First-principles data

[GFN1-xTB (tight binding)] SnSi3Ge4 (I-42m): cell volume per atom = 24.0 Å³ per atom
[PBE+D3(BJ)] Pt2SSe3 (P-3m1), P-3m1 chemical order, 12% hetero-pairs: cell volume per atom = 19.1 Å³ per atom
[PET-OMat-S (machine-learned potential)] MnFe2CoNi8 (Pmm2), +0.8% biaxial strain in the (010) plane: cell volume per atom = 11.2 Å³ per atom
[PET-OMat-S (machine-learned potential)] NbVSr2O6 (P4/mmm), -1.5% (001) biaxial strain: cell volume per atom = 12.8 Å³ per atom
[DFT-r2SCAN] Co3RuSi8 (R-3m), external pressure of 6 GPa: cell volume per atom = 12.7 Å³ per atom
[PBE+D3(BJ)] AlBN2 (P-6m2), external pressure of 1 GPa: cell volume per atom = 11.8 Å³ per atom
[DFT-PBEsol] Ga4Na9 (Cmcm), +3% (001) biaxial strain: cell volume per atom = 27.3 Å³ per atom
[DFT (LDA)] MgInLi2 (Fm-3m), external pressure of 2 GPa: cell volume per atom = 16.5 Å³ per atom
[DFT-PBE] TiZrSe4 (P-4m2): cell volume per atom = 23.0 Å³ per atom; vs lab value: TiZrSe4 (P2/m): volume 23.13 Å³/atom (diffraction)
[DFT-PBEsol] Cu6Hg3As4S12 (R3): cell volume per atom = 19.8 Å³ per atom; vs lab value: volume 20.43 Å³/atom (diffraction)
[MS2] MgLiAs (F-43m), uniaxial strain ε = -0.75% along [001]: cell volume per atom = 19.4 Å³ per atom
[SevenNet-l3i5 (machine-learned potential)] ZnCdS2 (P-4m2), +1% (110) biaxial strain: cell volume per atom = 23.2 Å³ per atom
[PET-OMAD-S (machine-learned potential)] ZnTlY3P4 (P-43m), external pressure of 2 GPa: cell volume per atom = 27.7 Å³ per atom
[PET-OMat-S (machine-learned potential)] Ni2Pd2GeSi3 (Pm): cell volume per atom = 14.0 Å³ per atom
[PW91] SOD-MgO: cell volume per atom = 15.2 Å³ per atom; vs lab value: MgO (Fm-3m): volume 9.34 Å³/atom (diffraction)
[SevenNet-0 (machine-learned potential)] tetragonal TiBaO3 (P4mm): cell volume per atom = 13.6 Å³ per atom; vs lab value: volume 12.81 Å³/atom (298 K, diffraction)